{"compound": "TaW2B(101) slab", "space_group": "Cmcm", "method": "GGA-PBEsol", "γ_surf [J/m^2]": 3.57}
{"compound": "Lu4HfO8", "space_group": "Cmc21", "method": "PBE0, of the electrons alone, at long wavelengths", "refraction index": 1.828, "linear birefringence": 0.037}
{"compound": "Mg6Pd3Sn", "space_group": "P-3m1", "method": "r²SCAN", "ρ_calc [g cm⁻³]": 4.85, "signed distance to the hull of all other phases (positive above) [meV atom⁻¹]": 49, "cohesive energy (E_coh) [eV per atom]": 3.06, "density of states at the Fermi level [per eV per atom]": 0.38}
{"compound": "MgP4", "space_group": "P21/c", "method": "r²SCAN", "volume per atom [Å3/atom]": 19.7, "observed": "volume = 19.46 Å³/atom (diffraction)"}
{"compound": "Gd6WO12", "space_group": "R-3", "method": "r²SCAN", "ρ_calc [g cm⁻³]": 8.18, "signed distance to the hull of all other phases (positive above) [meV atom⁻¹]": -19, "cohesive energy (E_coh) [eV per atom]": 7.00}
{"compound": "CoNi2", "space_group": "Immm", "method": "r²SCAN", "magnetic moment [μB/atom]": 1.09}
{"compound": "LuSi3O", "space_group": "P-3m1", "method": "r²SCAN+rVV10", "ρ_calc [g cm⁻³]": 5.18, "signed distance to the hull of all other phases (positive above) [meV atom⁻¹]": 22, "cohesive energy (E_coh) [eV per atom]": 5.78}
{"compound": "HgGeS(101) slab", "space_group": "P21/m", "method": "r²SCAN+rVV10", "E_vac − E_VBM [eV]": 4.95}
{"compound": "SrTh2B2O8", "space_group": "R-3m", "method": "r²SCAN+rVV10", "ρ_calc [g cm⁻³]": 8.18, "signed distance to the hull of all other phases (positive above) [meV atom⁻¹]": 179, "cohesive energy (E_coh) [eV per atom]": 7.19}
{"compound": "KNaCu6S4", "space_group": "R-3m", "method": "r²SCAN", "volume per atom [Å3/atom]": 22.4}
{"compound": "rhombohedral KNbO3", "space_group": "R3m", "method": "r²SCAN", "magnetic moment [μB/atom]": 0.00}
{"compound": "Cu2TiO3", "space_group": "Pmmn", "method": "r²SCAN+U+rVV10", "calculated E_g^dir [eV]": 1.51}
{"compound": "CaAs2O6", "space_group": "C2/c", "method": "DD-r²SCANH with spin-orbit coupling", "DD-r2SCANH minimum direct gap minus fundamental gap [eV]": 0.00}
{"compound": "RbZnIn2P3", "space_group": "Ama2", "system": "temperature: 300", "method": "Boltzmann equation in the hybrid HSE06", "direction-averaged lattice thermal conductivity κ_lat at 300 K from the HSE06 phonon BTE [W m-1 K-1]": 1.26, "smallest principal value of the HSE06 BTE lattice thermal conductivity tensor at 300 K [W m-1 K-1]": 1.09, "max-to-min anisotropy ratio of the phonon thermal conductivity at 300 K from HSE06 BTE calculations": 1.40, "average frequency-normalised phonon broadening at 300 K at the HSE06 level [%]": 3.6, "coherence (tunnelling) conductivity normalised to total κ_L at 300 K (HSE06 + BTE) [%]": 15.41}
{"compound": "CdBe5Se6", "space_group": "P31m", "method": "HSE", "calculated E_g^dir [eV]": 4.00, "calculated E_g^SOC [eV]": 3.71, "ρ_calc [g cm⁻³]": 4.68, "signed distance to the hull of all other phases (positive above) [meV atom⁻¹]": 41}
{"compound": "BiTiWO6", "space_group": "F-43m", "method": "r²SCAN", "ρ_calc [g cm⁻³]": 7.69, "signed distance to the hull of all other phases (positive above) [meV atom⁻¹]": 208, "cohesive energy (E_coh) [eV per atom]": 5.76, "density of states at the Fermi level [per eV per atom]": 0.37}